- RhTe2 in Pa-3: PET-OMAD-S (machine-learned potential) V/N 22.3 Å^3/atom [lab value: volume = 22.27 Å³/atom (diffraction)]
- Ge₃C in P4̄m2, No. 115: DFT-PBE V/N 17.6 Å^3/atom
- NaLi₃Cl₄ in Pm3̄m, No. 221: DFT-PBE V/N 18.9 Å^3/atom
- AlB2-type yttrium diboride in P6/mmm, No. 191, ε_[112̄0] = -1%, uniaxial: DFT-PBEsol V/N 11.7 Å^3/atom [lab value: unstrained YB2 (P6/mmm): volume = 11.98 Å³/atom (diffraction)]